C10H8BrNO2 (P-1): theory against experiment

Volume. Calculations give 10.33 Å³/atom with r²SCAN+rVV10. Experiment gives 10.94 Å³/atom (diffraction).